Calculated properties

At the GGA-PBEsol level, ZnInGaO4 [Imma] shows a formation energy of -1.7 eV/atom.

According to SG4, V₂TiZr₂N₅ [R3m, rhombohedral] (ε_[0001] = -1.5%, uniaxial) has a density of states within about 0.2 eV of the Fermi level of 0.505 states/eV per atom, an energy relative to the unstrained cell of 2.161 meV/atom and a uniaxial stress, positive in tension of -4.567 GPa.

According to r²SCAN, Mo₆Al₇ [R3̄m, rhombohedral] (ε_[0001] = +2%, uniaxial) has a mean transverse strain of -0.403 %.

At the GGA-PBEsol level, In₃GaP₃Sb [Cm, monoclinic] shows a lowest optical phonon at the zone centre (negative if imaginary) of 34.71 cm⁻¹.

According to r2SCAN+rVV10, manganese ditelluride (MnTe₂) [Cmce, orthorhombic] has a density of states within about 0.2 eV of the Fermi level of 0.428 states/eV per atom, a spin polarisation near the Fermi level of 63.68 % and a largest spin moment on one atom of 3.666 μB. In the lab, MnTe2 (cubic, Pa-3) shows an ordered moment of 5 μB (for Mn, 4.2 K).

At the DD-RSH-CAM level, KTaO3 [Pm-3m] (+1.5% shear strain between [110] and [001]) shows a calculated band gap of 4.2 eV. In the lab, unstrained KTaO3 (perovskite, Pm-3m) shows a band gap of 3.5 eV (approximate).

According to LAK, Ti₂V₂C₃ [R3m, rhombohedral] (under biaxial strain of -2% in the (0001) plane) has a density of states within about 0.2 eV of the Fermi level of 0.388 states/eV per atom.

According to r²SCAN, CsHgTlCl₆ [P312, trigonal] (remark: doubtful) has a hole mass (harmonic mean over directions) of 4.689 m_e.

At the LDA level, InScB2N4 [P3m1] (remark: without LO-TO splitting) shows a highest zone-center phonon of 1191 cm-1.

According to r²SCAN, ZrCo₃Ge₂Si₂ [Pm, monoclinic] has a calculated band gap of 0.0 eV.

According to optB88-vdW, SrCrO₂ [P4/mmm, tetragonal] (remark: not the ground state) has a volume of 14 Å³/atom.

At the GGA-PBEsol level, In₃Al₄P₄As₃ [R3m, rhombohedral] shows an electron effective mass of 0.35 m_e.

According to GGA-PBEsol, CaRhPdGe2 [I-4m2] has a lowest optical phonon at the zone centre (negative if imaginary) of 124.3 cm⁻¹.

According to LDA, NaIn₂I₃ [Immm, orthorhombic] has a formation energy of -1.0 eV/atom.

According to HSE, cesium copper tribromide (CsCuBr₃) [I4/mmm, tetragonal] (ε_[001] = +2.4%, uniaxial) has a volume of 34 Å³/atom. Experiment gives unstrained CsCuBr3 (C2221) a volume of 30.98 Å³/atom (diffraction).

According to LDA, SrAuCuGe2 [I-4m2] (remark: doubtful: it includes the strain energy of another functional's geometry) has a formation energy of -0.5 eV/atom.

According to HSEsol, NbMn₂Te₆ [C2/m, monoclinic] (under biaxial strain of +1.6% in the (010) plane) has a magnetic moment of 0.8 μB/atom.

At the MGGAC level, CO2 [P42/mnm] (at 2 GPa) shows an electron effective mass of 0.72 m_e.

At the rSCAN level, GePbC [P3̄m1, trigonal] shows a calculated band gap of 0.0 eV.

At the r²SCAN level, BaSF [C2/m] shows a volume of 23 Å³/atom. When it is measured, the volume is 22.68 Å³/atom (293 K, diffraction).

At the PBE0-1/3 level, stannite copper zinc germanium selenide (under biaxial strain of +0.75% in the (110) plane) shows a calculated band gap of 2.2 eV. As measured, unstrained Cu2ZnGeSe4 (phase not stated) has a band gap of 1.63 eV (direct).

According to optB86b-vdW, TiMo3S6Te2 [P3m1] (on the lattice of ZrMo3S6Te2) has a density of states within about 0.4 eV of the Fermi level of 0.247 states/eV per atom.

At the MACE-MPA-0 (machine-learned potential) level, GeSb₂S₄ [I4̄m2, tetragonal] shows a lowest optical phonon at the zone centre (negative if imaginary) of -174.1 cm⁻¹.

According to HSE, Mn₄FePtNi₄ [P4mm, tetragonal] (under biaxial strain of +1.6% in the (001) plane) has a magnetic moment of 2.3 μB/atom.